First-principles data

* In<sub>2</sub>Ag<sub>3</sub>Au<sub>2</sub> [C2/m, #12]: DFT-PBEsol calculated band gap 0.00 eV
* Lu5Ir2 [C2/c]: HISS calculated band gap 0.00 eV
* WTa<sub>2</sub>Ge<sub>6</sub> [C222, #21]: hybrid DFT (HSE06) calculated band gap 0.00 eV
* SnAg<sub>3</sub> [I4/mmm, #139], (100) surface plane, slab thickness = 4.2 Å: hybrid DFT (HSE06) calculated band gap 0.00 eV [experiment: bulk SnAg3 (Pmmn): band gap 0 eV (a metal, no gap)]
* GaZn<sub>2</sub>Ag<sub>8</sub> [C2/m, #12]: HSEsol calculated band gap 0.00 eV
* Mg2Rh [P-62m], (10-10) surface, 6.5 Å film: hybrid DFT (HSE06) calculated band gap 0.00 eV
* Sn<sub>2</sub>Pb<sub>2</sub>TeSe<sub>3</sub> [Cm, #8]: evGW0@r2SCAN calculated band gap 0.76 eV
* ordered Tl<sub>2</sub>S<sub>0.5</sub>Se<sub>0.5</sub> [P-1, #2]: hybrid DFT (HSE06) (remark: doubtful: it relaxed to a cell whose proportions differ from the given one's by over 8%) calculated band gap 0.24 eV
* Al<sub>3</sub>NiSc<sub>3</sub>Si<sub>2</sub> [P-62m, #189], (10-10) surface plane, slab thickness = 5.7 Å: DFT (LDA) calculated band gap 0.00 eV
* rhenium trioxide [P6/mmm, #191], (10-10) surface plane, slab thickness = 15.4 Å: HSE12s+SOC calculated band gap 0.00 eV [experiment: bulk ReO3 (Pm-3m): band gap 0 eV (a metal, no gap)]
* CrLiRb<sub>2</sub>Br<sub>6</sub> [P-3m1, #164], (10-10) surface plane, slab thickness = 12.6 Å: hybrid DFT (HSE06) calculated band gap 3.13 eV
* Al<sub>2</sub>InP<sub>2</sub>As [P6<sub>3</sub>mc, #186], (10-10) surface plane, slab thickness = 10.4 Å: hybrid DFT (HSE06) calculated band gap 1.57 eV
* Zr<sub>5</sub>Hf<sub>4</sub>Mg [P4/mmm, #123]: DFT (r2SCAN) calculated band gap 0.00 eV
* ilmenite-type nickel titanate, (11-20) surface plane, slab thickness = 7.5 Å: DFT-PBEsol (remark: not the ground state; doubtful: the gap is so narrow that the bands may be crossed or inverted) calculated band gap 0.12 eV
* CuPdBaSi [R3m, #160], (11-20) surface plane, slab thickness = 8.4 Å: MS1 calculated band gap 0.00 eV
* PbAt<sub>2</sub> [R-3m, #166], 2D sheet, 1 ML: HISS+SOC calculated band gap 1.47 eV
* Bi<sub>2</sub>SrO<sub>6</sub> [P6<sub>3</sub>/mcm, #193]: DFT-PBEsol calculated band gap 1.19 eV [experiment: Bi2SrO6 (P-31m): optical gap 2.0 eV (diffuse reflectance)]
* Cs2Rb4Au6SbAs3 [Pm]: hybrid DFT (HSE06) calculated band gap 1.65 eV
* BiZrCd [P4/nmm, #129]: DFT-PBEsol calculated band gap 0.00 eV
* Ag<sub>3</sub>Pd, (100)-oriented slab, thickness ≈ 12 Å, indexed as {0001} in the underlying hexagonal cell, Au substituted for the outermost Ag: DFT (r2SCAN) calculated band gap 0.00 eV
* CuAg<sub>5</sub> [P4/mmm, #123], (110) surface plane, slab thickness = 6.0 Å: HISS calculated band gap 0.00 eV
* RhFeBaP<sub>2</sub> [I-4m2, #119], (100) surface plane, slab thickness = 3.8 Å: hybrid DFT (HSE06) calculated band gap 0.00 eV
* ordered In<sub>0.5</sub>Al<sub>0.5</sub>Bi [I-42d, #122], (110) surface plane, slab thickness = 7.0 Å: DFT (r2SCAN) calculated band gap 0.25 eV
* FrAlGe [P4/nmm], (100) surface, 10.8 Å film: hybrid DFT (HSE06) calculated band gap 0.00 eV
* Al<sub>6</sub>NiCu<sub>3</sub> [Amm2, #38]: HISS calculated band gap 0.00 eV
* NiRh<sub>3</sub> [Pmmm, #47], (110) surface plane, slab thickness = 8.6 Å: DFT (LDA) calculated band gap 0.00 eV
* Sr4MnRe3Si4 [I-42m]: HISS (remark: not the ground state) calculated band gap 0.00 eV
* Co<sub>8</sub>Rh [I4/mmm, #139], (100) surface plane, slab thickness = 3.7 Å: hybrid DFT (HSE06) calculated band gap 0.00 eV
* Rb<sub>2</sub>HOBr [P2<sub>1</sub>/m, #11], (010) surface plane, slab thickness = 4.4 Å: HISS calculated band gap 5.22 eV
* SnTa<sub>2</sub>Se<sub>4</sub> [Imm2, #44]: HISS calculated band gap 0.00 eV
* GaAlInSe<sub>3</sub> [Cm, #8]: HSE06+D3 calculated band gap 1.87 eV
* TiS<sub>2</sub>I<sub>2</sub> [C2/m, #12], 2D sheet, 1 ML: rVV10 calculated band gap 0.72 eV